* HfTi4Se8Te2 (P-3m1): r2SCAN+D3(BJ) electronic DOS in a window of about ±0.4 eV centered on the Fermi energy 0.366 states/eV per atom
* Rb2KNb3O9 (P3m1): MACE-MPA-0 (machine-learned potential) single-crystal elastic constant C11 169.4 GPa, single-crystal elastic constant C12 59.38 GPa, single-crystal elastic constant C13 33.50 GPa, single-crystal elastic constant C33 184.2 GPa, single-crystal elastic constant C44 21.38 GPa
* Ca2MgZn3 (R-3m), Cd_Zn defect, sublattice concentration 1/12: PBEsol+D3(BJ) electronic DOS in a window of about ±0.4 eV centered on the Fermi energy 0.595 states/eV per atom
* Na2HfI6 (R-3), 2D sheet, 3 layers thick: rev-vdW-DF2 conduction band minimum below the vacuum level 4.28 eV
* BaCaLa2Rh (P4/mmm), neutral O_i defect, 30-atom host supercell: OFR2 electronic DOS in a window of about ±0.4 eV centered on the Fermi energy 1.024 states/eV per atom
* Ru3Ir2Cu2Al3 (P-1), neutral v_Ru defect (14-fold site), 30-atom host supercell: r2SCAN+SOC electronic DOS in a window of about ±0.4 eV centered on the Fermi energy 0.805 states/eV per atom
* Lu2Si2O7 (C2/m), Ni_Si defect, sublattice concentration 1/6: GAM total spin magnetic moment of the cell 4 Bohr magnetons, maximum spin magnetic moment on a single atom 1.973 Bohr magnetons
* CaFe2Si2 (I4/mmm): r2SCAN volume per atom 15.6 Å3/atom
* wurtzite-derived MgGeN2: optB88-vdW theoretical largest eigenvalue gap in the neighborhood of the Fermi level 2.910 eV, theoretical electronic gap between occupied and empty levels 2.910 eV [experiment: MgGeN2 (Pna21): band gap 4.28 eV (film, optical transmittance)]
* HfZr2S3Se3 (R3): rVV10 electron band mass 0.61 m_e
* Sc3Cu2Zn (P-3m1): r2SCAN electronic DOS in a window of about ±0.4 eV centered on the Fermi energy 0.721 states/eV per atom
* CdSnZn2Te4 (C2/m), (100) surface, 6.8 Å film: PET-OMat-S (machine-learned potential) γ_surf 0.16 J/m2
* FePt4Pd4 (I4/mmm), (1 1 0) face, 17.4 Å thick layer: PET-OMat-S (machine-learned potential) γ_surf 1.62 J/m2
* Zr2S (P-3m1), (11-20) surface, 10.6 Å film: HISS electronic DOS in a window of about ±0.2 eV centered on the Fermi energy 0.426 states/eV per atom
* Rh2Pd13 (P-1), Cu_Rh defect, sublattice concentration 1/4: HISS (remark: doubtful: the cell isn't fully relaxed) electronic DOS in a window of about ±0.4 eV centered on the Fermi energy 0.402 states/eV per atom, DOS spin polarization near E_F -60.56 %, total spin magnetic moment of the cell 15.87 Bohr magnetons, maximum spin magnetic moment on a single atom 1.790 Bohr magnetons
* Ga6AlP3As4 (Cm), neutral As vacancy (site 1 of 4), 42-atom cell, from the pure elements: r2SCAN formation energy E_f 3.55 eV
* CsBr2 (C2/m): PET-OMAD-S (machine-learned potential) bulk modulus B_0 10 GPa
* InGeTe3 (R-3): rVV10 bulk modulus B_0 27 GPa
* Nb4V2Mo3 (P-3m1), (0001) surface, 16.3 Å film: r2SCAN+SOC vacuum work function 3.94 eV
* ZrTi3Se8, neutral Ti vacancy in a sheet, 36-atom cell, from the pure elements: r2SCAN+rVV10 (remark: doubtful: it includes the strain energy of another functional's geometry) formation energy E_f 6.46 eV
* YPSe4, 2D sheet: PBEsol conduction band minimum below the vacuum level 4.55 eV
* CaAuAl2 (Cmcm), (0 0 1) face, 14.0 Å thick layer: HSEsol theoretical electronic band gap 0.00 eV
* Mg6La2Si3 (P31m), neutral v_La defect, 66-atom host supercell: r2SCAN electronic DOS in a window of about ±0.4 eV centered on the Fermi energy 0.275 states/eV per atom
* Sb2Se2Te (R-3m), P_Se defect, sublattice concentration 1/14: LDA theoretical largest eigenvalue gap in the neighborhood of the Fermi level 0.340 eV, theoretical electronic gap between occupied and empty levels 0.000 eV